Simulation summary

According to PET-OMat-S (machine-learned potential), Fe₂Ru₃Ni₃ (Pmmm) has a lowest optical phonon at the zone centre (negative if imaginary) of 123.8 cm⁻¹.
According to DFT-PBE, Al2InN3 (Cmc21) (-1.5% biaxial strain in the (001) plane) has a lowest optical phonon at the zone centre (negative if imaginary) of 125.3 cm⁻¹.
At the DFT-PBEsol level, rock-salt SnTe shows a volume of 31.1 Å³/atom. When it is measured, the volume is 31.11 Å³/atom (diffraction).
According to DFT-PBEsol, L10 NiFe (P4/mmm) has a Drude plasma energy (along c) of 6.381 eV, a resistivity times mean free path, ρλ (mean over directions) of 6.960 10⁻¹⁶ Ω m², a resistivity times mean free path, ρλ (in the basal plane) of 6.634 10⁻¹⁶ Ω m² and a resistivity times mean free path, ρλ (along c) of 7.721 10⁻¹⁶ Ω m².
According to revPBE, a two-dimensional crystal of VS₂ (+0.75% uniaxial strain in its plane, at right angles to a shortest lattice vector) has a work function of 5.48 eV.
According to DFT-PBEsol, Ti₃HfCP₃ (R3m) (-4.5% uniaxial strain along [0001]) has a density of states within about 0.2 eV of the Fermi level of 0.514 states/eV per atom.
According to DFT-HSE06, MgZnTe₂ (P3m1) (+2% biaxial strain in the (0001) plane) has a calculated smallest direct gap of 1.898 eV.
At the DFT-PBEsol level, Mo₅As₄ (I4/m) shows a volume of 16.5 Å³/atom.